Simulation summary

crystal; symmetry; case; expt.; method; remark; result
Zn₂AgTlTe₄; I4̄2m, tetragonal; -; -; r²SCAN+rVV10; -; net magnetization 0.0 μB per atom
CsHgBi; P3121; -; -; DFT (PBE); -; formation energy from the elements -0.3 eV atom⁻¹
Pt₅Cs₁₀C₁₈Cl₃₀; P3̄m1, trigonal; NSP calculation; -; r²SCAN+rVV10; -; average volume per atom 24 Å³/atom
In₂MgBr₄; Fd3̄m, cubic; -; -; DFT (PBE); -; net magnetization 0.0 μB per atom
Ni₃Mn₂Si; P6₃/mmc, hexagonal; -; -; r2SCAN meta-GGA; -; formation energy from the elements -0.4 eV atom⁻¹
LiI; P63mc; -; LiI (P63mc): optical gap 6.12 eV (film, exciton spectrum); HSE06 hybrid DFT; -; calculated smallest valence-to-conduction band separation at the same k-point 5.47 eV
Mo₃WLaN₅; P4mm, tetragonal; -; -; r2SCAN meta-GGA; -; formation energy from the elements -0.8 eV atom⁻¹
Nb₂FeS₄; Pc, monoclinic; -; -; r²SCAN+rVV10; -; "maximum local magnetic moment 3.17 Bohr magnetons; net magnetization 0.00 T; ferromagnetic stabilization energy relative to the lowest competing magnetic order -36 meV per magnetic atom"
Be₃CuNa₂P₃; Imm2, orthorhombic; -; -; r²SCAN+rVV10; -; net magnetization 0.0 μB per atom
Os₂TaHf; Fm3̄m, cubic; -; -; DFT (PBE); -; "density 18.38 g/cm³; decomposition energy (negative if stable) 45 meV atom⁻¹; cohesion energy 8.26 eV atom⁻¹; total density of states (TDOS) at EF 0.90 per eV per atom"
AuLaGe; P6₃/mmc, hexagonal; -; -; DFT (PBE); -; calculated band gap 0.0 eV
CsCdSbTe3; Cmcm; -; -; r²SCAN+rVV10; -; bulk modulus B0 22 GPa
AuHg₂TlO₄; I4/m, tetragonal; -; -; HSE06 hybrid DFT; -; calculated smallest valence-to-conduction band separation at the same k-point 2.71 eV
SrPtGeSb2; I4mm; -; -; anisotropic Eliashberg theory in PBEsol; -; anisotropic Eliashberg Tc 1.7 K
Cu₂YAs₂; P3̄m1, trigonal; -; -; r2SCAN meta-GGA; -; average volume per atom 19 Å³/atom
LiNaGeO₃; C2, monoclinic; -; -; DFT (PBE); -; calculated band gap 3.1 eV
Na₄Ba₂O₉P₂; I4/mmm, tetragonal; -; -; r2SCAN meta-GGA; -; net magnetization 0.0 μB per atom
Cu₃TeS₃Cl; R3m, rhombohedral; -; -; HSE06 hybrid DFT; -; calculated band gap 1.9 eV
AlOCl; Pmmn; -; density 2.6 g/cm³ (powder, X-ray density, X-ray diffraction); DFT (PBE); -; "density 2.52 g/cm³; decomposition energy (negative if stable) 7 meV atom⁻¹; cohesion energy 5.02 eV atom⁻¹"
LiO3; Cmcm; -; -; r2SCAN meta-GGA; -; formation energy from the elements -0.6 eV atom⁻¹
rubidium beryllium phosphate; Pna2₁, orthorhombic; -; -; GW (G₀W₀@r²SCAN); -; calculated band gap 8.7 eV
InAu₂Pa₂; P4/mbm, tetragonal; NSP calculation; -; r2SCAN meta-GGA; -; average volume per atom 24 Å³/atom
Ca₂BaI₃Br₃; P2/m, monoclinic; -; -; DFT (PBE); -; net magnetization 0.0 μB per atom
NiYBa₈; P3̄m1, trigonal; -; -; r2SCAN meta-GGA; -; formation energy from the elements 0.0 eV atom⁻¹
MoCsI₄; C2/m, monoclinic; -; -; r²SCAN+rVV10; -; net magnetization 0.5 μB per atom
NpSeS; Cmcm, orthorhombic; -; -; r2SCAN meta-GGA; the magnetic order is undecided; "maximum local magnetic moment 3.53 Bohr magnetons; net magnetization 0.61 T; unsigned degree of spin polarisation at EF 91 %; ferromagnetic stabilization energy relative to the lowest competing magnetic order 2 meV per magnetic atom"
ullmannite-type IrBiSe; -; -; density 12.82 g/cm³ (pyrite type, 298 K, ordered, X-ray density); r²SCAN+rVV10; -; "density 12.64 g/cm³; decomposition energy (negative if stable) -79 meV atom⁻¹; cohesion energy 4.61 eV atom⁻¹"
V₂BeO₆; C2/c, monoclinic; -; -; HSE06 hybrid DFT; -; calculated band gap 4.2 eV
VMnF₆; R3̄, rhombohedral; transition: Curie; -; r²SCAN fit to orders, Monte Carlo; -; TC (energy-mapping method) 130 K
Cr₄UC₄; I4/m, tetragonal; NSP calculation; -; r2SCAN meta-GGA; -; average volume per atom 10 Å³/atom
Co₃Fe₃Si₂; P4̄m2, tetragonal; -; Fe1.5Co1.5Si (alloy, Fm-3m): saturation moment per atom 1.405 μB (1.8 K, SQUID magnetometry); r2SCAN meta-GGA; -; net magnetization 1.4 μB per atom
BaNaAs; P6̄2m, hexagonal; -; -; DFT (PBE); -; average volume per atom 31 Å³/atom